DFT results

Compound & Space group & Theory & Volume [Å³/atom] & measured \\
\hline
Li2N2Ti & C2/c, #15 & HSE06 & 9 & - \\
manganese(II) fluoride (MnF2) & P42/nmc, #137 & r²SCAN+U & 12 & MnF2 (P42/mnm): volume = 13.10 Å³/atom (diffraction) \\
zinc telluride (ZnTe) & P-1, #2 & PBE & 29 & ZnTe (F-43m): volume = 28.08 Å³/atom (diffraction) \\
Cs4O12RaU3 & Fmm2, #42 & r²SCAN+rVV10 & 21 & - \\
AgKNb2O6 & R3m, #160 & r2SCAN & 13 & - \\
BaMgS4Sn & Cc, #9 & PBE & 29 & - \\
ScPt & Pnma & r2SCAN & 19 & ScPt (Pm-3m): volume = 17.48 Å³/atom (diffraction) \\
Cs3Bi2Br9 & P-3m1 & PBE & 42 & volume = 38.79 Å³/atom (diffraction) \\